| Crystal | Space group | System | observed | Method | Remark | Result |
|---|---|---|---|---|---|---|
| CSi₇ | Pmm2 | - | - | DFT-HSE06 | - | volume 17.2 Å³/atom |
| NaLa2TaS3O3 | Pc | - | - | AM05 | - | calculated band gap 2.08 eV |
| CdMg₂Te₆Zn₃ | P3m1 | - | - | r2SCAN+D4 | - | mean electronic relative permittivity 6.719; long-wavelength refractive index (mean over directions) 2.592 |
| ordered In₀.₂Sc₀.₂Al₀.₆N | R3m | ε_[0001] = -1.2%, uniaxial | - | DFT-r2SCAN | - | static dielectric constant 10.0 |
| Ti3Zn2Ga | P4/mmm | - | - | DFT (LDA) | - | volume 14.4 Å³/atom |
| Cd₂MgSeTe₂ | Imm2 | - | - | DFT-PBEsol | doubtful | mean electronic relative permittivity 7.571; long-wavelength refractive index (mean over directions) 2.752 |
| Al₂CuRh | P4/mmm | - | - | DFT-PBEsol | - | bulk modulus 172 GPa |
| Ba2IrZnN | P4/mmm | - | - | DFT-HSE06 | doubtful: it includes the strain energy of another functional's geometry | formation energy -0.42 eV/atom |
| PtSeTe | P3m1 | - | - | DFT-PBEsol | doubtful: it relaxed to a cell whose proportions differ from the given one's by over 8% | volume 21.8 Å³/atom |
| N₆Nb₅Ti | R32 | - | - | SevenNet-l3i5 (machine-learned potential) | - | shear modulus (Hill average) 168.2 GPa; Young's modulus (Hill average) 423.3 GPa; elastic constant C11 496.4 GPa; elastic constant C12 219.4 GPa; elastic constant C13 112.9 GPa; elastic constant C33 759.0 GPa |
| Al₈CaCdO₁₄ | C2 | - | - | DFT-HSE06 | - | calculated band gap 5.20 eV |
| ordered Zn₀.₈Hg₀.₂S | R3m | - | - | PET-MAD-S 1.6 (machine-learned potential) | - | lowest optical phonon at the zone centre (negative if imaginary) 25.02 cm⁻¹; mean lattice thermal conductivity at 300 K 3.040 W/(m K); lattice thermal conductivity across the c axis at 300 K 3.950 W/(m K); lattice thermal conductivity along the c axis at 300 K 1.219 W/(m K); mean lattice thermal conductivity at 300 K with a single isotope of each element 3.170 W/(m K) |
| CuMoNiTi₃ | I4/mmm | (110) in-plane biaxial strain of +2%, no out-of-plane cell relaxation | - | CHGNet 0.3.0 (machine-learned potential) | - | lowest optical phonon at the zone centre (negative if imaginary) -48.11 cm⁻¹ |
| AlCaMgZn₂ | I4̄m2 | (001) plane strained biaxially by -0.75% | - | SOGGA | - | calculated band gap 0.00 eV |
| cubic SiV₃ | - | ε_[111] = +0.8%, uniaxial | unstrained SiV3 (Pm-3n): volume = 13.15 Å³/atom (diffraction) | DFT-r2SCAN | - | volume 12.8 Å³/atom |
| BrCl₂NbO | C2/m | - | - | DD-RSH-CAM | - | calculated band gap 4.05 eV |